Simulation summary

compound  space group  system  method  result  experiment
triclinic Bi1 F12 Mg1 Sb1  #1  ε_biax = +1.5% in the (001) plane  r2SCAN+D3(BJ)  unit cell dimension a 5.077 Å; unit cell dimension b 5.487 Å; lattice parameter c 8.587 Å; density 4.777 g/cm³; mean NN distance 1.938 Å; minimum distance from F to its nearest neighbors 1.853 Å  -
triclinic As1 Br1 S1  #2  under 2 GPa pressure  rVV10  unit cell dimension a 3.719 Å; unit cell dimension b 6.464 Å; lattice parameter c 6.459 Å; density 4.264 g/cm³; mean NN distance 2.544 Å; minimum distance from As to its nearest neighbors 2.396 Å  -
trigonal ordered Ta0.5Nb1.5CN  #156  -  r2SCAN meta-GGA  unit cell dimension a 3.001 Å; lattice parameter c 11.46 Å; density 9.505 g/cm³; mean NN distance 2.224 Å  -
arsenopyrite-type iridium dinitride  -  -1.2% uniaxial deformation along [010]  HSE06 hybrid DFT  unit cell dimension a 4.810 Å; unit cell dimension b 4.813 Å; lattice parameter c 4.851 Å; density 13.70 g/cm³; mean NN distance 1.611 Å; minimum distance from Ir to its nearest neighbors 2.009 Å  -
cubic V-W-Mo-Ru compound VWMoRu  #216  -  r2SCAN meta-GGA  unit cell dimension a 6.165 Å; density 12.24 g/cm³; mean NN distance 2.670 Å  -
tetragonal Rh-Zn compound Rh5Zn  #123  ε_biax = +2.4% in the (001) plane  r2SCAN meta-GGA  unit cell dimension a 2.770 Å; lattice parameter c 10.86 Å; density 11.56 g/cm³; mean NN distance 2.655 Å; minimum distance from Rh to its nearest neighbors 2.629 Å; d_max from Rh to its first coordination shell 2.770 Å  -
tetragonal Ag1 Eu1 F1 Se1  #129  -  DFT (PBEsol)  unit cell dimension a 4.062 Å; lattice parameter c 9.108 Å; density 7.907 g/cm³; mean NN distance 2.619 Å; minimum distance from Se to its nearest neighbors 2.756 Å; d_max from Se to its first coordination shell 2.756 Å  a = 4.154, c = 9.218 Å (293 K, diffraction)
tetragonal Al2 Se4 Te1  #87  under 1.5 GPa pressure  r2SCAN meta-GGA  unit cell dimension a 7.479 Å; lattice parameter c 6.322 Å; density 4.672 g/cm³; mean NN distance 2.463 Å; minimum distance from Te to its nearest neighbors 2.826 Å; d_max from Te to its first coordination shell 2.826 Å  -
tetragonal ordered Mg0.6Zn0.4O  #139  -  r2SCAN meta-GGA  unit cell dimension a 2.991 Å; lattice parameter c 21.17 Å; density 4.975 g/cm³; mean NN distance 2.098 Å  -
hcp aluminium  #194  -  r2SCAN meta-GGA  unit cell dimension a 2.824 Å; lattice parameter c 4.641 Å; density 2.795 g/cm³; mean NN distance 2.824 Å; minimum distance from Al to its nearest neighbors 2.824 Å; d_max from Al to its first coordination shell 2.836 Å  Al (Fm-3m): density = 2707 kg/m³, or 2.707 g/cm³ (293 K, 99.5% pure)
beta-MoGe2  I4/mmm  -  r2SCAN meta-GGA  unit cell dimension a 3.319 Å; lattice parameter c 8.190 Å; density 8.877 g/cm³; mean NN distance 2.663 Å; minimum distance from Ge to its nearest neighbors 2.648 Å; d_max from Ge to its first coordination shell 2.771 Å  a = 3.313, c = 8.195 Å (β, X-ray diffraction), density = 8.91 g/cm³ (β, MoSi2 type, calculated from X-ray cell)
CdPo  F-43m  -  r2SCAN meta-GGA  unit cell dimension a 6.753 Å; density 6.933 g/cm³; mean NN distance 2.924 Å  a = 6.665 Å, density = 7.2 g/cm³ (sphalerite)
Cd4HgS5  R3m  -  r2SCAN meta-GGA  unit cell dimension a 4.165 Å; lattice parameter c 50.95 Å; density 5.276 g/cm³; mean NN distance 2.547 Å  Cd4HgS5 (phase not stated): density = 5.492 g/cm³ (orthorhombic, calculated from X-ray cell)
trigonal Pb5CdS6 (lead cadmium sulfide)  #164  -  HSE06 hybrid DFT  unit cell dimension a 4.159 Å; lattice parameter c 20.38 Å; density 7.295 g/cm³; mean NN distance 2.926 Å  -
InSiTe3  P-31m  -0.8% uniaxial strain along [1-100]  HSE06+D3  unit cell dimension a 7.012 Å; lattice parameter c 7.310 Å; density 5.581 g/cm³; mean NN distance 2.557 Å; minimum distance from In to its nearest neighbors 2.986 Å; d_max from In to its first coordination shell 3.004 Å  -
tetragonal Sc-Ni-Ga compound Sc2NiGa  #123  -  r2SCAN meta-GGA  unit cell dimension a 3.240 Å; lattice parameter c 6.530 Å; density 5.290 g/cm³; mean NN distance 2.780 Å  -